Sc5RuAg4 (P4/mmm); DFT (PBEsol); lowest zone-center optical phonon frequency (negative if imaginary) 51.08 cm⁻¹
Pd7Al (I4/mmm), +1.6% biaxial strain in the (001) plane; r2SCAN meta-GGA; relative change in the (001) interplanar spacing -2.428 %
NbIrGe (P-42m); PET-OMat-S (machine-learned potential); cell volume per atom 18.7 Å3/atom [experiment: NbIrGe (Pnma): volume 15.52 Å³/atom (diffraction)]
rhombohedral strontium indium oxide (Sr3In4O9) (R32, #155); SevenNet-l3i5 (machine-learned potential); bulk elastic modulus 112 GPa
monoclinic copper germanide (Cu5Ge) (C2/m, #12), (100)-plane biaxial strain: -1.2%; r2SCAN meta-GGA; cell volume per atom 11.9 Å3/atom
rhombohedral Y4SeO2 (R-3m, #166); MACE-MPA-0 (machine-learned potential); Voigt–Reuss–Hill shear modulus 50.54 GPa; Young's modulus E in the Hill approximation 127.1 GPa; elastic stiffness c11 159.4 GPa; elastic stiffness c12 61.71 GPa; elastic stiffness c13 46.75 GPa; elastic stiffness c33 158.8 GPa
orthorhombic Ag-Al compound Ag2Al (Cmcm, #63); HSE06 hybrid DFT; E_f -0.07 eV/atom
triclinic C6H16Cu2N2O12 (P-1, #2); HSE06+D3(BJ) (remark: without LO-TO splitting); highest-frequency Γ mode without LO–TO splitting 3637 cm⁻¹
rhombohedral Mg-Rh-Pd-Ag compound Mg4RhPd2Ag (R-3m, #166), (0001)-plane biaxial strain: +2%; r2SCAN meta-GGA; relative change in the (0001) interplanar spacing -1.093 %
tetragonal Co-Al compound Co2Al3 (I4/mmm, #139), at a pressure of 1.5 GPa; DFT (PBEsol); relative volume change -0.920 %
hematophanite (Pb4Fe3O8Cl), at a pressure of 3 GPa; DFT (PBEsol); magnetic moment per atom 0.69 Bohr magnetons per atom
WAs (Pnma), +3% biaxial strain in the (001) plane; HSE06 hybrid DFT; calculated band gap 0.00 eV
tetragonal Pb3Hg2S4Se (I-4m2, #119); DFT-LDA (remark: doubtful: it includes the strain energy of another functional's geometry); E_f -0.25 eV/atom
orthorhombic strontium iron oxide (Sr2Fe3O5) (Cmmm, #65); r2SCAN meta-GGA; cell volume per atom 13.7 Å3/atom
monoclinic TaPCl (Cm, #8), (001)-plane biaxial strain: +2%; rev-vdW-DF2; cell volume per atom 19.3 Å3/atom
cubic perovskite BaFeO3, uniaxial [001] strain of -1.2%; TM; magnetic moment per atom 0.70 Bohr magnetons per atom [experiment: unstrained BaFeO3 (cubic perovskite, Pm-3m): saturation moment per atom 0.7 μB (powder, in a saturating field, magnetisation)]